SnCu2Te3 [Cmc2_1], biaxially strained by +1% in the (001) plane
functional: MACE-MPA-0 (machine-learned potential)
volume per atom: 29.9 Å³ per atom

Na2HCl [P4/mmm]
functional: PET-OMAD-S (machine-learned potential)
volume per atom: 19.4 Å³ per atom

HgZn3Se4 [Pmm2], Pmm2 site ordering
functional: DFT (PBEsol)
volume per atom: 23.9 Å³ per atom

C4H4Br2 [P-1]
functional: r²SCAN+D3(BJ)
volume per atom: 14.3 Å³ per atom

ZnAs2 [I4122]
functional: PET-OMat-S (machine-learned potential)
volume per atom: 22.3 Å³ per atom
lab value: ZnAs2 (P21/c): volume = 23.29 Å³/atom (diffraction)

triclinic niobium trisulphide, biaxially strained by +0.8% in the (001) plane
functional: r²SCAN+D3(BJ)
volume per atom: 19.2 Å³ per atom

TiFeAs [P-62m]
functional: DFT (PBEsol)
volume per atom: 14.1 Å³ per atom

TiCu3Al8 [C222], at 12 GPa
functional: EAM (force field)
remark: doubtful: it relaxed to a cell whose proportions differ from the given one's by over 8%
volume per atom: 14.5 Å³ per atom

caesium nickel fluoride (CsNiF3) [Pm-3m]
functional: HSE06 hybrid DFT
remark: not the ground state
volume per atom: 14.9 Å³ per atom
lab value: CsNiF3 (P63/mmc): volume = 17.60 Å³/atom (diffraction)

Mg3WPd12 [P4/mmm], at 3 GPa
functional: EAM (force field)
volume per atom: 15.7 Å³ per atom

TaNb5N6 [Amm2]
functional: DFT (PBEsol)
volume per atom: 10.6 Å³ per atom

ZnSe [Fm-3m], at 8 GPa
functional: PET-MAD-S 1.6 (machine-learned potential)
volume per atom: 17.2 Å³ per atom
lab value: ZnSe (F-43m) at ambient pressure: volume = 22.76 Å³/atom (diffraction)

ZnNiC6N6 [Fm-3m]
functional: DFT (PBEsol)
volume per atom: 19.2 Å³ per atom

ZnHgSeTe [C2], P1 atomic arrangement with 67% mixed pairs
functional: DFT (PBEsol)
volume per atom: 28.1 Å³ per atom

nickel monogermanide (NiGe) [F-43m]
functional: BEEF-vdW
volume per atom: 19.5 Å³ per atom
lab value: NiGe (Pnma): volume = 13.40 Å³/atom (diffraction)

CuCo7N2 [P4/mmm]
functional: DFT (PBEsol)
volume per atom: 9.9 Å³ per atom

LaRbS2 [R-3m]
functional: PBEsol+D3
volume per atom: 29.6 Å³ per atom
lab value: volume = 30.54 Å³/atom (293 K, diffraction)

marcasite iron ditelluride [Pnnm]
functional: WC
volume per atom: 21.1 Å³ per atom
lab value: volume = 21.44 Å³/atom (diffraction)

InRu2Y3 [P4/mmm], under uniaxial strain of +1% in the [100] direction
functional: HSEsol
volume per atom: 21.2 Å³ per atom

CuIr3Ti2Si4 [P-4m2]
functional: PET-OMat-S (machine-learned potential)
volume per atom: 15.0 Å³ per atom

PbSn4 [P-3m1]
functional: MACE-MPA-0 (machine-learned potential)
volume per atom: 28.5 Å³ per atom

C2F6Se [P2_1/m]
functional: r²SCAN+D3(BJ)
remark: doubtful: two programs disagree under rev-vdW-DF2
volume per atom: 13.7 Å³ per atom

Al3GaInP5 [R3m], biaxially strained by +1.2% in the (0001) plane
functional: SCAN
volume per atom: 21.7 Å³ per atom

WNb [I4_1/amd]
functional: DFT (PBEsol)
volume per atom: 16.4 Å³ per atom

L10 PtCo [P4/mmm]
functional: MACE-MPA-0 (machine-learned potential)
volume per atom: 13.5 Å³ per atom
lab value: volume = 13.34 Å³/atom (diffraction)

RuPt9Mg2 [P4/mmm]
functional: HSE06 hybrid DFT
volume per atom: 14.9 Å³ per atom

PbHg2SeTe2 [P3m1]
functional: SevenNet-0 (machine-learned potential)
volume per atom: 37.7 Å³ per atom

Ta3B4 [Immm], under uniaxial strain of -1.5% in the [001] direction
functional: DFT (PBEsol)
volume per atom: 10.1 Å³ per atom
lab value: unstrained Ta3B4 (Immm): volume = 10.30 Å³/atom (diffraction)

anti-CdI2-type dititanium monoxide [P-3m1], under uniaxial strain of -2% in the [1-100] direction
functional: MS0
volume per atom: 12.1 Å³ per atom

H3PSe4 [Cm]
functional: r²SCAN+D3(BJ)
remark: doubtful
volume per atom: 22.6 Å³ per atom

zirconium dodecaboride (ZrB12) [Fm-3m]
functional: DFT (PBEsol)
volume per atom: 7.7 Å³ per atom
lab value: volume = 7.82 Å³/atom (293 K, diffraction)

In3Np [Pm-3m]
functional: optPBE-vdW
volume per atom: 25.3 Å³ per atom